First-principles data

compound	space group	case	functional	remark	result	observed
sodium potassium thallium bromide NaKTl$_2$Br$_4$	Cmmm	-	r2SCAN	-	highest zone-centre vibration of the computed cell 127.4 cm⁻¹; energy of mixing from NaTl3Br4 and NaK3Br4 in the Cmmm structure 2.489 meV/atom	-
MgCd3HgSeTe4	Cm	-	HSE06	-	highest zone-centre vibration of the computed cell 254.3 cm⁻¹; energy of mixing from Cd4HgSeTe4 and Mg4HgSeTe4 in the Imm2 structure 5.258 meV/atom	-
Ba$_4$CuAuO$_4$Cl$_2$	C2/m	-	LDA+U	-	highest zone-centre vibration of the computed cell 651.4 cm⁻¹; energy of mixing from Ba2AuO2Cl and Ba2CuO2Cl in the R-3m structure 0.306 meV/atom	-
CdRbSbBr6	P312	-	PBEsol	-	highest zone-centre vibration of the computed cell 177.4 cm⁻¹	-
copper aluminum oxide CuAl$_5$O$_8$	F$\bar{4}$3m	-	r2SCAN	-	highest zone-centre vibration of the computed cell 824.6 cm⁻¹	-
In$_2$Sb$_2$TeS$_3$Se$_2$	Pm	-	PET-OMat-S+D3(BJ) (machine-learned potential)	-	highest zone-centre vibration of the computed cell 318.7 cm⁻¹	-
manganese telluride MnTe	Cmc2$_1$	under biaxial strain of +2.4% in the (100) plane	HSE06	-	highest zone-centre vibration of the computed cell 182.5 cm⁻¹; largest spin moment on one atom 4.638 μB; energy relative to the unstrained cell 6.570 meV/atom; mean in-plane stress, positive in tension 1.368 GPa	unstrained MnTe (hexagonal NiAs type, P63/mmc): ordered moment = 4.8 μB (for Mn, neutron diffraction)
SbAsTeSe$_2$	Cm	-	r2SCAN+D3(BJ)	-	highest zone-centre vibration of the computed cell 239.1 cm⁻¹; energy of mixing from SbAsTe3 and SbAsSe3 in the C2/m structure -5.268 meV/atom	-
rubidium sodium titanium oxide RbNaTiO$_3$	Cmcm	-	HSE06	-	highest zone-centre vibration of the computed cell 827.6 cm⁻¹	-
Hg$_2$SiGeSe$_2$	Pc	-	PBEsol	-	highest zone-centre vibration of the computed cell 274.6 cm⁻¹	-
aluminum gallium oxide Al$_5$Ga$_3$O$_{12}$	P1	-	PBEsol	doubtful: the cell isn't fully relaxed	highest zone-centre vibration of the computed cell 757.1 cm⁻¹; energy of mixing from Ga2O3 and Al2O3 in the Pbcn structure 1.558 meV/atom	-
tungsten oxide WO$_3$	P4/nmm	-3.6% biaxial (100) strain at constant perpendicular cell length	HSE06	-	highest zone-centre vibration of the computed cell 1169 cm⁻¹; energy relative to the unstrained cell 44.95 meV/atom; mean in-plane stress, positive in tension -16.17 GPa	-
CdHg$_3$Se$_3$Te	Cm	-	r2SCAN	-	highest zone-centre vibration of the computed cell 175.4 cm⁻¹	-
pyrite-type GeO$_2$	-	-	BEEF-vdW	-	highest zone-centre vibration of the computed cell 657.7 cm⁻¹	-
BaSr5Zr6O18	P-6m2	-	HSE06	-	highest zone-centre vibration of the computed cell 880.6 cm⁻¹	-
Sr-Rh-Mg compound Sr$_2$Rh$_3$Mg	R$\bar{3}$m	-	PET-OMat-S (machine-learned potential)	-	highest zone-centre vibration of the computed cell 282.3 cm⁻¹	-
Y3Sc2InN6	P2/m	-	HSE06	-	highest zone-centre vibration of the computed cell 646.3 cm⁻¹; energy of mixing from Sc5InN6 and Y5InN6 in the P2/m structure 61.84 meV/atom	-
K$_2$Al$_2$Po$_3$Te	Fmm2	-	HSE06	-	highest zone-centre vibration of the computed cell 324.2 cm⁻¹	-
Al2InBNP3	Cm	-	r2SCAN	-	highest zone-centre vibration of the computed cell 835.0 cm⁻¹; energy of mixing from Al3BNP3 and In3BNP3 in the Cm structure -68.39 meV/atom	-
KMg$_2$InSe$_2$S$_2$	Fmm2	-	r2SCAN	-	highest zone-centre vibration of the computed cell 319.1 cm⁻¹	-
K2Na2Cd4BiAs3	I4mm	-	r2SCAN	-	highest zone-centre vibration of the computed cell 174.3 cm⁻¹; energy of mixing from KNaCd2Bi2 and KNaCd2As2 in the P4mm structure 18.91 meV/atom	-
BGe$_2$P	I$\bar{4}$2d	-	HSE06	-	highest zone-centre vibration of the computed cell 686.7 cm⁻¹	-
chromium tungsten silicide CrWSi$_4$	F222	-	SevenNet-l3i5 (machine-learned potential)	-	highest zone-centre vibration of the computed cell 437.7 cm⁻¹	-
SbAs$_3$O$_2$S$_4$	Cm	-	HSE06+D3(BJ)	-	highest zone-centre vibration of the computed cell 767.1 cm⁻¹	-
CdZnTe2	Cm	-	PBEsol	-	highest zone-centre vibration of the computed cell 179.4 cm⁻¹	-
RbSnInBr$_4$Cl$_2$	C2	-	vdW-DF-cx	-	highest zone-centre vibration of the computed cell 231.7 cm⁻¹	-
In$_2$Ga$_2$Se$_3$S	Pm	-	PBEsol	-	highest zone-centre vibration of the computed cell 380.8 cm⁻¹; energy of mixing from InGaS2 and InGaSe2 in the P21/m structure 0.432 meV/atom	-
Zn2SiO4	Cmc21	-	SevenNet-0+D3(BJ) (machine-learned potential)	-	highest zone-centre vibration of the computed cell 784.0 cm⁻¹	-
Pb$_2$Sn$_2$Se$_2$TeS	Cm	-	LDA	-	highest zone-centre vibration of the computed cell 173.8 cm⁻¹	-
Li-Mg-Sc-Pt compound LiMgSc$_2$Pt$_2$	P$\bar{1}$	-	PET-MAD-S 1.6 (machine-learned potential)	-	highest zone-centre vibration of the computed cell 476.9 cm⁻¹; energy of mixing from MgScPt and LiScPt in the Cmcm structure -11.19 meV/atom	-
zinc platinum oxide ZnPtO$_3$	R3c	-	HSE06	-	highest zone-centre vibration of the computed cell 692.1 cm⁻¹	-
SiGe$_3$O$_8$	P1	-	r2SCAN	-	highest zone-centre vibration of the computed cell 1075 cm⁻¹; energy of mixing from GeO2 and SiO2 in the C2 structure 6.678 meV/atom	-